Compound	Space group	System	Theory	Remark	Result	lab value
Sc₃B₅N₈	P3m1	keeping the Al₃B₅N₈ lattice	DFT (LDA)	-	density of states N(E) averaged over approximately EF ± 0.4 eV 0.262 states/eV per atom	-
Mn₅Ge₃	P6₃/mcm	-	DFT-PBEsol	-	density of states N(E) averaged over approximately EF ± 0.4 eV 0.713 states/eV per atom; electron spin polarization in an energy window around EF -17.58 %; max. atomic spin moment ms 3.003 μ_B	ordered moment 2.6 μB (hexagonal D8_8 Mn5Si3-type, for Mn, magnetometry)
Ag₃CdNiSe₄	P4̄3m	moments aligned ferromagnetically	RPBE	-	density of states N(E) averaged over approximately EF ± 0.4 eV 0.762 states/eV per atom; electron spin polarization in an energy window around EF -24.47 %; max. atomic spin moment ms 0.980 μ_B	-
CoNiSi₄	C2/m	sheared by +6.75% between the [010] and [001] axes	DFT-PBE	-	density of states N(E) averaged over approximately EF ± 0.4 eV 0.188 states/eV per atom; strain energy per atom 15.07 meV atom⁻¹; shearing stress (τ) 5.357 GPa	-
NiAl2O4	Fd-3m	+1.5% uniaxial strain along [110]	DFT-PBEsol	-	density of states N(E) averaged over approximately EF ± 0.4 eV 0.410 states/eV per atom; electron spin polarization in an energy window around EF -99.87 %; max. atomic spin moment ms 1.562 μ_B; strain energy per atom 0.923 meV atom⁻¹; axial stress under uniaxial loading (tensile positive) 2.198 GPa	-
WGe₂SiO₈	Immm	(001)-plane biaxial strain: +2.4%	DFT-PBE	-	density of states N(E) averaged over approximately EF ± 0.4 eV 0.229 states/eV per atom; strain energy per atom 16.24 meV atom⁻¹; half-trace of the in-plane stress tensor (compression negative) 10.59 GPa	-
Fe₉CoPd₂	P4/mmm	-	DFT-PBEsol	-	density of states N(E) averaged over approximately EF ± 0.4 eV 0.847 states/eV per atom; electron spin polarization in an energy window around EF -43.20 %; max. atomic spin moment ms 2.810 μ_B	-
MnCoP	Pnma	(001)-plane biaxial strain: -0.75%	DFT-PBE	-	density of states N(E) averaged over approximately EF ± 0.4 eV 0.499 states/eV per atom; electron spin polarization in an energy window around EF -19.25 %; max. atomic spin moment ms 2.702 μ_B; strain energy per atom 1.518 meV atom⁻¹; half-trace of the in-plane stress tensor (compression negative) -2.671 GPa	-
Hf₂WMo₃N₆	P3m1	uniaxial strain ∥ [0001]: +1.6%	DFT (r2SCAN)	-	density of states N(E) averaged over approximately EF ± 0.4 eV 0.386 states/eV per atom; strain energy per atom 4.950 meV atom⁻¹; axial stress under uniaxial loading (tensile positive) 9.558 GPa	-
MgTi₄O₈	R3̄m	ε_biax = +1.6% in the (0001) plane, all other strains zero	DFT-PBEsol	-	density of states N(E) averaged over approximately EF ± 0.4 eV 0.336 states/eV per atom; strain energy per atom 6.117 meV atom⁻¹; half-trace of the in-plane stress tensor (compression negative) 5.718 GPa	-
ZrMo₃Te₈	Pm	-	rVV10	-	density of states N(E) averaged over approximately EF ± 0.4 eV 0.530 states/eV per atom	-
CoMn₂O₄ (cobalt manganite)	Fd3̄m	-	DFT-PBEsol	not the ground state; doubtful	density of states N(E) averaged over approximately EF ± 0.4 eV 0.650 states/eV per atom; electron spin polarization in an energy window around EF -95.77 %; max. atomic spin moment ms 1.993 μ_B	-